Computed values

YPd5Hg2 [I4/mmm] | r2SCAN | volume: 17.5 Å³ per atom
OsSrSi [P4/nmm] | optB86b-vdW | volume: 22.6 Å³ per atom
GaInCu₂Te₄ [I4̄] | r2SCAN | volume: 28.8 Å³ per atom
RbAs [P2₁2₁2₁] | HSE06 | volume: 35.5 Å³ per atom [experimental value: volume 34.27 Å³/atom (diffraction)]
antiperovskite InSc₃C | r2SCAN | volume: 18.8 Å³ per atom
Sn₂AgTh [I4/mmm] | r2SCAN+rVV10 | volume: 25.1 Å³ per atom
strontium-intercalated graphite (SrC₆) | r2SCAN | volume: 11.4 Å³ per atom
Sn₂Mg₂As₃P [C2] | r2SCAN+rVV10 | volume: 26.7 Å³ per atom
Fe2Co3Al [P-3m1] | r2SCAN | volume: 11.4 Å³ per atom
Mn5B3 [I4/mcm] | r2SCAN | volume: 9.1 Å³ per atom
HfTeO5 [P21/c] | r2SCAN | volume: 12.1 Å³ per atom
AgCuLa₂ [Amm2] | r2SCAN | volume: 27.0 Å³ per atom
YRb₃F₆ [Fm3̄m] | r2SCAN+rVV10 | volume: 21.4 Å³ per atom [experimental value: YRb3F6 (I4/mmm): volume 20.16 Å³/atom (diffraction)]
In₂F₃ [C2/m] | r2SCAN+rVV10 | volume: 17.5 Å³ per atom
NbZrSrBaO₆ [F4̄3m] | HSE06 | volume: 13.9 Å³ per atom
CrMo₃ [Fm3̄m] | r2SCAN | volume: 14.8 Å³ per atom